At the HSE06 level, TeI (tellurium monoiodide) (C2/m) shows a calculated min. direct gap of 0.98 eV. As measured, TeI (α, P-1) has an optical gap of 1.32 eV (optical).
According to r2SCAN+rVV10, Be$_{10}$P$_2$Se$_7$ (P3m1) has a calculated Kane energy E$_P$ of the lowest direct interband transition of 0.70 eV.
At the r2SCAN level, KAl$_2$Ge (P4/nmm) shows a volume of 23.0 Å^3/atom.
At the r2SCAN+rVV10 level, NdRu₂Rh₂B₄ (P4̄, no. 81) shows a ρ of 8.82 g cm⁻³, a decomposition energy (negative if stable) of 10 meV atom⁻¹ and an electronic density of states at the Fermi level N(E$_F$) of 0.53 per eV per atom.
At the r2SCAN level, Sc$_3$Mg$_5$ (Im$\bar{3}$m) shows an enthalpy of formation of -0.04 eV atom⁻¹.
According to r2SCAN+rVV10, LiGe2SbO6 (C2/c) has a volume of 12.2 Å^3/atom.
According to HSE06, In(H$_2$PO$_2$)$_3$ (R$\bar{3}$) has a calculated min. direct gap of 6.64 eV.
According to PBEsol, quasi-harmonic to first order, GdFe$_3$B$_2$ (P6/mmm) has an α$_L$ (directional mean, 300 K, PBEsol) of 7.1 ppm/°C, a linear thermal expansivity α averaged from 300 K to 1000 K using the PBEsol functional of 8.4 ppm/°C, a mode-averaged Grüneisen parameter at 300 K calculated with the PBEsol functional of 1.24 and a PBEsol thermal pressure coefficient at 300 K of 4.00 MPa/K.
According to r2SCAN, HoBi2RhO6 (R3) (remark: 4f moments left out) has a magnetic moment per atom of 0.00 Bohr magnetons per atom.
At the r2SCAN level, Rb$_2$RhInH$_6$ (Fm$\bar{3}$m) shows an electron DOS mass of 5.29 m₀, an electron effective mass in the lightest direction of 0.35 m₀, an electron effective mass in the heaviest direction of 0.35 m₀, a vertical energy gap from the conduction band edge to the next band up of 0.89 eV, a m*$_{DOS}$,h of 0.47 m₀ and an effective hole mass m$_h$* along the direction of smallest mass of 0.15 m₀.
According to the Bethe-Salpeter equation (on r2SCAN's bands), NbSF$_3$ (Imm2) has a Bethe-Salpeter binding energy E$_b$ of the first singlet exciton of 2.443 eV, a splitting between the lowest singlet and the lowest bright exciton of 1341 meV, an energy of the first non-dark singlet exciton relative to the lowest singlet of 385 meV and an exciton singlet–triplet splitting of 631.7 meV.
At the r2SCAN level, Ba$_2$NdBiO$_6$ (C2/m) shows a ρ of 7.19 g cm⁻³ and a decomposition energy (negative if stable) of -69 meV atom⁻¹.
At the linear response in PBEsol level, RuPdAl$_2$ (Fm$\bar{3}$m) shows a λ$_e$-ph of 0.20.
According to r2SCAN+rVV10, Hg$_2$WO$_4$ (mercurous tungstate) (C2/c) has a calculated min. direct gap of 2.36 eV.
At the PBE level, Li$_2$Rh$_3$Bi$_3$ (P6$_3$/mcm) shows an enthalpy of formation of -0.26 eV atom⁻¹.
At the r2SCAN level, NbBeGe (P6$_3$/mmc) shows a magnetic moment per atom of 0.00 Bohr magnetons per atom.
According to r2SCAN, of the electrons alone, at long wavelengths, UB$_2$O$_6$ (uranyl metaborate) (C2/c) has a Δn of 0.192 and a RI of 1.792.
According to r2SCAN, ordered SrBeAs$_{0.5}$P$_{1.5}$ (Imm2) has a magnetic moment per atom of 0.00 Bohr magnetons per atom.
According to HSE06, BaCu$_2$As$_4$ (I4/mmm) has a calculated VBM–CBM gap of 0.00 eV.
According to anisotropic Eliashberg theory in r2SCAN, Li$_3$Tl (Fm$\bar{3}$m) has an anisotropic Eliashberg T$_c$ (r2SCAN) of 1.6 K.
At the G0W0@r2SCAN (with r2SCAN's spin-orbit coupling added) level, SrPbO$_2$ (P2$_1$/m) shows a calculated direct QP gap (G₀W₀+SOC) of 3.74 eV and a calculated direct QP gap minus fundamental QP gap (G_0W_0, SOC included) of 0.19 eV.
According to r2SCAN, Mo6ReRh (Pm-3) has a magnetic moment per atom of 0.00 Bohr magnetons per atom.
At the HSE06 level, RbVNF3 (P4mm) shows a calculated VBM–CBM gap of 2.98 eV.
At the r2SCAN level, BaCa$_3$Pd (Pm$\bar{3}$m) shows an imaginary part of the interband dielectric function averaged over 800–2500 nm of 24.7, a volume-normalized absorption cross-section of a small spherical particle in water, averaged over λ = 700–1350 nm of 8.4 μm² per μm³ and a volume-normalized absorption cross-section of a small spherical particle in water, averaged over λ = 400–700 nm of 44.0 μm² per μm³.
At the r2SCAN level, Cu$_2$SeI (P$\bar{3}$m1) shows a magnetic moment per atom of 0.00 Bohr magnetons per atom.
At the r2SCAN level, TiPdCu4 (F-43m) shows a volume of 12.7 Å^3/atom.
At the HSE06 level, In$_3$SnPSe$_3$ (P3m1) shows a calculated min. direct gap of 0.88 eV.
According to r2SCAN, Ni$_3$ZnGaSi (P$\bar{6}$m2) has a ρ of 7.04 g cm⁻³, a decomposition energy (negative if stable) of 98 meV atom⁻¹, a cohesion energy of 4.16 eV atom⁻¹ and an electronic density of states at the Fermi level N(E$_F$) of 0.39 per eV per atom.
According to r2SCAN, Sr$_2$ThMn$_2$As$_4$ (C2/m) has a magnetic moment per atom of 0.00 Bohr magnetons per atom.
At the the Bethe-Salpeter equation (on r2SCAN's bands) level, CuGaCl$_4$ (P$\bar{4}$2c) shows a Bethe-Salpeter binding energy E$_b$ of the first singlet exciton of 0.755 eV, a splitting between the lowest singlet and the lowest bright exciton of 0.000 meV, a total oscillator strength density of the lowest-lying bright exciton of 0.31 per nm³ and an exciton singlet–triplet splitting of 101.4 meV.
At the r2SCAN+rVV10 level, CuCl (cuprous chloride) (I$\bar{4}$) shows a volume of 19.6 Å^3/atom. Experiment gives CuCl (P63mc) a volume of 21.25 Å³/atom (diffraction).
At the HSE06 level, YB$_3$O$_6$ (yttrium metaborate) (Ibam) shows a calculated min. direct gap of 7.20 eV.